{"formula": "rhombohedral ordered Hg0.8Zn0.2Se0.2Te0.8", "sg": "R3m, rhombohedral", "case": "+1% strain applied along the [0001] axis", "xc": "GAM", "V/N [Å^3/atom]": 36.7}
{"formula": "tetragonal TiMoHfO9", "sg": "P4mm, tetragonal", "xc": "HSE06 hybrid DFT", "remark": "doubtful: it relaxed to a cell whose proportions differ from the given one's by over 8%", "V/N [Å^3/atom]": 16.0}
{"formula": "Sr2As2O2S3", "sg": "C2/m", "xc": "MACE-MPA-0 (machine-learned potential)", "V/N [Å^3/atom]": 20.9}
{"formula": "U4ReOsAl6", "sg": "P-3m1", "case": "+1.5% uniaxial strain along [0001]", "xc": "PET-OMat-S (machine-learned potential)", "V/N [Å^3/atom]": 18.3}
{"formula": "tetragonal GaBN2", "sg": "P-4m2, tetragonal", "case": "+2% strain applied along the [110] axis", "xc": "r2SCAN meta-GGA", "V/N [Å^3/atom]": 8.5}
{"formula": "tetragonal NbCo8", "sg": "I4/mmm, tetragonal", "xc": "SevenNet-l3i5 (machine-learned potential)", "V/N [Å^3/atom]": 11.5}
{"formula": "CaSn2Bi2", "sg": "R-3m", "case": "-2% biaxial strain in the (10-10) plane", "xc": "DFT (PBEsol)", "V/N [Å^3/atom]": 30.7}
{"formula": "monoclinic Sr2PtZn", "sg": "P21/m, monoclinic", "xc": "r2SCAN meta-GGA", "V/N [Å^3/atom]": 28.6}
{"formula": "B2 TaRu", "sg": "Pm-3m, cubic", "xc": "DFT (PBEsol)", "V/N [Å^3/atom]": 15.5, "measured": "volume 16.19 Å³/atom (diffraction)"}
{"formula": "V6WFe", "sg": "Amm2", "xc": "r²SCAN+rVV10", "V/N [Å^3/atom]": 13.0}
{"formula": "orthorhombic Ga3Al3N5P", "sg": "Pmm2, orthorhombic", "case": "-0.5% strain applied along the [010] axis", "xc": "DFT (PBEsol)", "V/N [Å^3/atom]": 12.1}
{"formula": "orthorhombic carbon bisulfide", "sg": "Pbcn, orthorhombic", "xc": "PET-OMAD-S+D3(BJ) (machine-learned potential)", "V/N [Å^3/atom]": 23.1}
{"formula": "monoclinic Sr2BiNbO6", "sg": "C2/m, monoclinic", "xc": "DFT (PBEsol)", "V/N [Å^3/atom]": 14.6}
{"formula": "monoclinic Cs2HfO3", "sg": "P21/c, monoclinic", "xc": "r2SCAN meta-GGA", "V/N [Å^3/atom]": 25.8}
{"formula": "Y7Ni2TeSe", "sg": "Imm2", "case": "-1% uniaxial strain along [001]", "xc": "r2SCAN meta-GGA", "V/N [Å^3/atom]": 25.5}
{"formula": "trigonal Fe3Al2Ga", "sg": "P-3m1, trigonal", "xc": "DFT (PBEsol)", "V/N [Å^3/atom]": 11.6}